Simulation summary

r2SCAN run on tetragonal SrCaMg (space group I4mm, tetragonal) finished: density of electronic states at εF = 1.18 per eV per atom
r2SCAN run on Li2AgAl2 (space group R-3m) finished: Ag 4d orbital occupancy per atom = 9.7, centre of gravity of the occupied Ag 4d states with respect to the Fermi energy = -6.06 eV, Al 3p orbital occupancy per atom = 2.7, centre of gravity of the occupied Al 3p states with respect to the Fermi energy = -3.07 eV
r2SCAN+rVV10 run on rhombohedral TlAg2YBr6 (space group R3, rhombohedral) finished: average electron effective mass = 0.60 m_e
r2SCAN run on trigonal Pd4Cu3Ga2 (space group P-3m1, trigonal) finished: width of the hyperbolic region = 0.00 eV, absorptive part ε2 of the interband dielectric function averaged from 800 to 2500 nm = 39
r2SCAN+rVV10 run on K2ZrI4Cl2 (space group C2/m) finished: K 3p orbital occupancy per atom = 6.0, K 3p-band center vs. VBM (occupied states) = -13.14 eV, Zr 4d orbital occupancy per atom = 2.5, I 5p orbital occupancy per atom = 5.4, I 5p-band center vs. VBM (occupied states) = -1.46 eV, Cl 3p orbital occupancy per atom = 5.5
r2SCAN run on orthorhombic Mg5Au6Ge (space group Cmmm, orthorhombic) finished: average Bader charge of Mg = 1.63 e, average Bader charge of Au = -1.39 e, average Bader charge of Ge = 0.17 e
r2SCAN run on cubic Pt3Al7 (space group Im-3m, cubic) (remark: metallic, and in good metals electrons carry most of the heat) finished: K/G = 2.09, speed of longitudinal sound waves = 5.44 km s⁻¹, shear sound velocity = 2.94 km s⁻¹, Debye-averaged speed of sound = 3.28 km s⁻¹, Debye temperature θD = 382 K, κL,min = 0.96 W/m·K
r2SCAN+rVV10 run on triclinic C13H14Cl2SiZr (space group P-1, triclinic) finished: atomic volume = 10.7 Å3/atom
r2SCAN run on monoclinic SrPdSi (space group P21/c, monoclinic) finished: ΔHf = -0.78 eV per atom
r2SCAN run on orthorhombic Ca2In (space group Pnma, orthorhombic) finished: ΔHf = -0.47 eV per atom
r2SCAN+rVV10 run on triclinic CsCd2InBr8 (space group P-1, triclinic) finished: EFG Vzz (In) = 8.59 ×10²¹ V/m², EFG asymmetry parameter η at the In site = 0.52, modulus of the indium nuclear quadrupole coupling e²Qq/h = 160 MHz, In NQR frequency ν_NQR (highest line) = 26.1 MHz
r2SCAN+rVV10 run on triclinic C9H13EuN4O9 (space group P-1, triclinic), Eu-151 Mossbauer data finished: isomer shift at Eu nuclei (EuF3 standard) = 0.4 mm/s
r2SCAN+rVV10 run on tetragonal SrCaSnCl6 (space group P42nm, tetragonal) finished: EFG Vzz (Sr) = 2.61 ×10²¹ V/m², EFG asymmetry parameter η at the Sr site = 0.49, modulus of the strontium nuclear quadrupole coupling e²Qq/h = 19.3 MHz, Sr NQR frequency ν_NQR (highest line) = 3.15 MHz, EFG Vzz (Ca) = -0.87 ×10²¹ V/m², EFG asymmetry parameter η at the Ca site = 0.76
r2SCAN run on Rh3PtGe4 (space group Pm) finished: Ge 4p orbital occupancy per atom = 2.6, centre of gravity of the occupied Ge 4p states with respect to the Fermi energy = -3.87 eV
HSE06 run on tetragonal Li3BiO4 (space group P42/mnm, tetragonal) finished: calculated minimum direct energy gap = 2.99 eV, calculated band gap in the presence of spin-orbit coupling = 2.72 eV, calculated Eg^dir (with SOC) = 3.02 eV
HSE06 run on tetragonal RbTl2I3 (space group I4/mmm, tetragonal) finished: calculated bandgap = 3.15 eV
r2SCAN run on V5Si (space group Cmmm) finished: elastic constant C11 = 338 GPa, elastic constant C12 = 143 GPa, elastic constant C13 = 127 GPa, elastic constant C22 = 298 GPa, elastic constant C23 = 152 GPa, elastic constant C33 = 329 GPa
r2SCAN run on tetragonal Mn2AuGa (space group P4/mmm, tetragonal) finished: Mn 3d partial density of states at the Fermi level per eV per Mn atom = 0.38, Au 5d partial density of states at the Fermi level per eV per Au atom = 0.079, Ga 4s partial density of states at the Fermi level per eV per Ga atom = 0.067, Ga 4p partial density of states at the Fermi level per eV per Ga atom = 0.32
r2SCAN+rVV10 run on Sr2P7I (space group P213) finished: average electron effective mass = 3.60 m_e
r2SCAN run on Y8Se (space group P-62m) finished: G-modulus = 25.7 GPa, Young's modulus = 64.7 GPa, Poisson ratio (ν) = 0.26, crystallographic density Dx = 4.71 g/cc, modulus of hydrostatic compression = 44.7 GPa, Ranganathan–Ostoja-Starzewski anisotropy index = 0.40
r2SCAN run on tetragonal LaScTaIr2 (space group I-4m2, tetragonal), Ir-193 Mossbauer data finished: chemical isomer shift of Ir relative to iridium metal = 2.64 mm/s
r2SCAN run on tetragonal Pt9CuSn2 (space group P4/mmm, tetragonal) finished: average Bader charge of Pt = -0.33 e, average Bader charge of Cu = 0.48 e, average Bader charge of Sn = 1.25 e
r2SCAN run on Ni2TiGa (space group P63/mmc) finished: atomic volume = 13.0 Å3/atom [measured: Ni2TiGa (Fm-3m): volume 12.71 Å³/atom (diffraction)]
r2SCAN run on Ag4Sn (space group I4/m) finished: intraband plasma frequency = 6.39 eV, rms Fermi velocity ⟨v_F²⟩^(1/2) = 10.3 ×10⁵ m/s, figure of merit ρ0λ = 13.7 ×10⁻¹⁶ Ω m², ωp,min = 6.38 eV, maximum plasma frequency = 6.39 eV, resistivity × MFP along the best axis = 13.3 ×10⁻¹⁶ Ω m²